DFT results

trigonal InAl$_{5}$As$_{6}$ (#156) (shear strain of +1.2% between the [1$\bar{1}$00] and [11$\bar{2}$0] directions) was studied in GGA-PBEsol, where its hole conductivity effective mass (directional harmonic mean) equals 0.245 m₀, its ΔE vs. the undeformed cell equals 0.431 meV/atom and its shear stress equals 0.483 GPa. Within LDA+U, a 2D slab of CaH$_{2}$O$_{2}$ (in the CdH$_{2}$O$_{2}$ lattice) is found to have a hole conductivity effective mass (directional harmonic mean) of 1.216 m₀. Within optB88-vdW, GeSn2N4 (P21/m) (remark: doubtful) is found to have a hole conductivity effective mass (directional harmonic mean) of 3.635 m₀. Within GGA-PBEsol, rhombohedral YScO$_{3}$ (yttrium scandate) (#161) (remark: doubtful) is found to have a hole conductivity effective mass (directional harmonic mean) of 1.711 m₀. Within GLLB-SC, orthorhombic MgZnSnO$_{4}$ (#74) (remark: doubtful) is found to have a hole conductivity effective mass (directional harmonic mean) of 1.860 m₀. 2H-tungsten diselenide was studied in optB88-vdW, where its hole conductivity effective mass (directional harmonic mean) equals 0.794 m₀. In the lab, WSe2 (1H monolayer, P63/mmc) shows a hole mass of 0.4 m_e (monolayer, doped, scanning SET compressibility). hexagonal KSr$_{2}$AsI$_{2}$ (#187) was studied in rSCAN, where its hole conductivity effective mass (directional harmonic mean) equals 0.988 m₀. orthorhombic YAlO$_{3}$ (yttrium orthoaluminate) (#74) was studied in LDA, where its hole conductivity effective mass (directional harmonic mean) equals 0.991 m₀, its Hill-averaged shear modulus G$_{H}$ equals 110.5 GPa, its Young's modulus (Voigt–Reuss–Hill average) equals 282.2 GPa, its Hill-averaged Poisson ratio equals 0.277 and its longitudinal sound speed in the polycrystalline material equals 8.006 km/s. Experiment gives YAlO3 (Pnma) a longitudinal speed of sound of 8.13 km/s (at room temperature, from the elastic moduli and density). trigonal ordered Sc$_{0.5}$Ga$_{0.5}$N (#156) was studied in rSCAN (remark: doubtful), where its hole conductivity effective mass (directional harmonic mean) equals 0.778 m₀. orthorhombic Sn$_{2}$SiGeO$_{8}$ (#71) (+3% biaxial strain in (001), no Poisson relaxation) was studied in GGA-PBE, where its hole conductivity effective mass (directional harmonic mean) equals 1.459 m₀, its ΔE vs. the undeformed cell equals 32.92 meV/atom and its average in-plane normal stress (+ tensile, − compressive) equals 15.65 GPa. monoclinic Sn$_{2}$OF$_{2}$ (#12) was studied in rev-vdW-DF2 (remark: doubtful: the k-points may have missed a band edge, or a crossing of bands), where its hole conductivity effective mass (directional harmonic mean) equals 0.775 m₀. Within RPBE, trigonal Tl$_{9}$Sb$_{2}$AsS$_{9}$ (#156) (+3% biaxial strain in (11$\bar{2}$0), no Poisson relaxation) is found to have a hole conductivity effective mass (directional harmonic mean) of 1.535 m₀.